| Formula | Symmetry | Case | measured | Theory | Result |
|---|---|---|---|---|---|
| LiCd<sub>4</sub>As<sub>3</sub> | No. 8 | - | - | r²SCAN | density 5.90 g/cm³; cohesive energy 2.11 eV/atom; states at Fermi level 0.004 per eV per atom |
| Hf<sub>3</sub>Tl | No. 160 | - | - | r²SCAN | volume 22.7 Å³ per atom |
| Li4Y3Mg3Si4 | Immm | - | - | PBE | energy of formation -0.37 eV per atom |
| K<sub>2</sub>BrCl | No. 141 | - | - | HSEsol | energy of formation -1.99 eV per atom |
| KAl(CO3)2 | R-3m | - | - | r2SCAN+rVV10 | calculated band gap 3.88 eV |
| Tl2AgTaS4 | Cm | - | - | r2SCAN+rVV10 | density 6.49 g/cm³; energy above competing phases 16 meV/atom; cohesive energy 4.27 eV/atom |
| Cs2AgHgF6 | I4/mmm | - | - | r2SCAN+rVV10 | largest atomic moment 0.51 μB; magnetisation 0.00 T; lead of parallel spins over the best other order -5 meV per magnetic atom |
| AgWF8 | P63mc | - | - | r2SCAN+U+rVV10 | density 5.37 g/cm³; energy above competing phases 69 meV/atom |
| FeVSb<sub>2</sub>O<sub>8</sub> | No. 44 | - | - | r2SCAN+U | largest atomic moment 4.00 μB; magnetisation 0.26 T; lead of parallel spins over the best other order -50 meV per magnetic atom |
| Li<sub>3</sub>CoMnO<sub>5</sub> | No. 12 | - | - | r2SCAN+U | density 4.39 g/cm³; energy above competing phases 18 meV/atom |
| ZrH | Fd-3m | - | - | r²SCAN | density 6.04 g/cm³; energy above competing phases 133 meV/atom; cohesive energy 4.37 eV/atom; states at Fermi level 0.61 per eV per atom |
| YCo<sub>4</sub>B<sub>4</sub> | No. 137 | treated as non-magnetic | - | r²SCAN | bulk modulus 245 GPa |
| ZrTiHgZn | No. 216 | - | - | r²SCAN | volume 18.6 Å³ per atom |
| Ti<sub>3</sub>Ni<sub>4</sub>Sb<sub>4</sub> | No. 121 | - | - | PBE | energy of formation -0.56 eV per atom |
| Ca<sub>2</sub>LaSbO<sub>6</sub> | No. 14 | - | - | r²SCAN | net moment 0.00 μB per atom |
| Li<sub>2</sub>CoSi<sub>2</sub> | No. 166 | - | - | a learned potential, on a structure that the potential relaxed and DFT didn't | volume by a learned potential, on a structure that it relaxed and DFT didn't 11.49 Å³ per atom; formation energy by a learned potential, on a structure that it relaxed and DFT didn't -0.318 eV per atom; energy above rivals by a learned potential, on a structure that it relaxed and DFT didn't 63 meV per atom |
| Sm<sub>2</sub>Pd<sub>2</sub>Cd | No. 127 | - | - | r²SCAN | volume that each H atom adds 2.9 Å³ |
| CdPdCl<sub>4</sub> | No. 113 | - | - | r2SCAN with spin-orbit coupling | Rashba coefficient of the conduction edge in r2SCAN 0.09 eV Å; valley splitting of the valence edge in r2SCAN 0.000 meV |
| MnCuP | No. 216 | - | - | r2SCAN+rVV10 | energy of formation -0.38 eV per atom |
| MnC3S | Pmm2 | - | - | r2SCAN+rVV10 | volume 14.5 Å³ per atom |
| TiVO<sub>3</sub> | No. 62 | - | - | PBE | calculated band gap 0.00 eV |
| AgMnO<sub>2</sub> | No. 122 | - | - | r2SCAN+U | largest atomic moment 3.16 μB; magnetisation 0.00 T; lead of parallel spins over the best other order -8 meV per magnetic atom |
| SmMgZn<sub>2</sub> | No. 225 | - | - | r²SCAN | density 6.27 g/cm³; energy above competing phases -55 meV/atom; states at Fermi level 0.35 per eV per atom |
| Rb<sub>3</sub>Ni<sub>4</sub>F<sub>12</sub> | No. 123 | - | - | r²SCAN | volume 13.4 Å³ per atom |
| RbSrPa2O6 | P21/m | - | - | r²SCAN | density 7.30 g/cm³; cohesive energy 6.65 eV/atom; states at Fermi level 1.00 per eV per atom |
| GdTl<sub>3</sub> | No. 221 | - | - | r²SCAN | density 11.94 g/cm³; energy above competing phases -39 meV/atom; cohesive energy 2.87 eV/atom; states at Fermi level 0.52 per eV per atom |
| TiIrGe | No. 194 | - | TiIrGe (Pnma): band gap 0 eV (a metal, no gap) | PBE | calculated band gap 0.00 eV |
| BaSrYPaO<sub>6</sub> | No. 146 | - | - | r²SCAN | net moment 0.00 μB per atom |
| TlBiSe<sub>2</sub> | No. 227 | - | - | HSE06 | calculated least direct gap 0.38 eV |
| BiHg<sub>3</sub>Te<sub>4</sub>Br | No. 186 | - | - | r2SCAN+D4 | net moment 0.00 μB per atom |
| NaGe | C2/c | - | - | HSE06 | calculated band gap 1.14 eV |
| GeSiO<sub>4</sub> | No. 7 | - | - | r2SCAN+U | net moment 0.00 μB per atom |